| Crystal | Symmetry | Case | Functional | Remark | Result | lab value |
|---|---|---|---|---|---|---|
| YInAlN3 | Cm | - | GGA-PBE | - | low-frequency dielectric constant 12.4 | - |
| LaRhGe3 | Fmm2 | neutral Ge antisite on the Rh site (GeRh), biaxial ε_∥ = +1.2%, (110) plane in the ordered lattice's basis, cell size 25 atoms, μ_i at pure-element values | AM05 | doubtful: it includes the strain energy of another functional's geometry | E_form 2.92 eV | - |
| Al2AsSb | P3m1 | (11-20) surface, 8.4 Å film | r2SCAN meta-GGA | - | theoretical E_g 1.66 eV | - |
| GeSc2SeTe3(100) surface | Imm2 | 8.7 Å thick film | DFT-LDA | - | ionization potential 5.04 eV | - |
| lithium metaniobate | - | (0001) film, ~9 Å thick, outermost Li replaced by H | DFT-LDA | - | ionization potential 8.20 eV | - |
| Co | Fm-3m | Cu substituting for Co, 1 in 27 | GGA-PBE | - | density of states within about 0.4 eV of the Fermi energy 1.127 states/eV per atom; spin polarization near the Fermi level -67.19 %; net magnetic moment of the simulation cell (spin only) 41.99 μB; maximum spin magnetic moment on a single atom 1.641 μB | - |
| ordered Cs0.75K0.25TlO | P1 | - | GGA-PBEsol | - | heat of formation -0.98 eV atom⁻¹ | - |
| CoZn4O5 | Immm | - | rigid-ion Morse (force field) | - | Hill shear modulus 109.9 GPa; polycrystalline Young's modulus (Hill) 275.0 GPa | - |
| 2H-gallium monosulfide | - | sheet, N = 4 layers | r2SCAN meta-GGA | - | theoretical E_g 2.07 eV | GaS (hexagonal layered, P63/mmc): optical gap 3.02 eV (few layers, film, 2 layers, UV-visible absorption spectroscopy) |
| ordered YTa0.5Nb0.5O4 | C222 | - | GGA-PBE | doubtful | conduction-band effective mass 0.50 m0 | - |
| tungsten sulfide selenide | P-3m1 | sheet, N = 5 layers | LAK | doubtful | ionization potential 4.54 eV | - |
| ordered Mg0.5Cd0.5SnO3 | Pmc2_1 | - | GGA-PBE | - | crystal density 6.471 g/cm³; average nearest-neighbor distance 2.099 angstrom; lattice constant a 7.962 angstrom; lattice constant b 5.453 angstrom; lattice parameter c 5.558 angstrom; mean nearest-neighbour (NN) distance of cadmium for a coordination number of 4 2.265 angstrom | - |